Computed values

At the DFT-HSE06 level, SiSn (Pmma) (at 2 GPa) shows a theoretical bandgap energy of 0.29 eV.

According to DFT-HSE06, Cd2STe (Pmn21) has a theoretical bandgap energy of 1.26 eV.

According to DFT-HSE06, NbWGe2Si2 (Cmmm) has a theoretical bandgap energy of 0.00 eV.

At the DFT-HSE06 level, chalcopyrite AgGaS2 (-3% biaxial strain in the (001) plane) shows a theoretical bandgap energy of 2.25 eV. Measurements on unstrained AgGaS2 (I-42d) find a band gap of 2.7 eV (77 K, photoluminescence excitation).